Computed values

crystal  space group  method  bulk modulus [GPa]  experiment
TiVO4(OH)  P21/c  r²SCAN+U  59  -
KTa2Mo2Si8N16  Amm2  r2SCAN  100  -
RbSiF5  No. 5  r²SCAN+rVV10  12  -
Sc4TiN5  No. 139  r2SCAN  226  -
W2Sb  P4/nmm  r2SCAN  88  -
perovskite CaIrO3  -  r2SCAN  130  bulk modulus = 198 GPa (single crystal, single-crystal compression to 8 GPa)
KNa11BiNb3O16  No. 5  r2SCAN  64  -
Co12Zn4N3  No. 229  r2SCAN  207  -
HgZn3Te4  P3m1  r²SCAN+rVV10  49  -
AcNbO4  No. 88  r²SCAN+rVV10  113  -
GeWO4  No. 9  r2SCAN  73  -
Th3ZrNi4Sn4  No. 215  r²SCAN+rVV10  113  -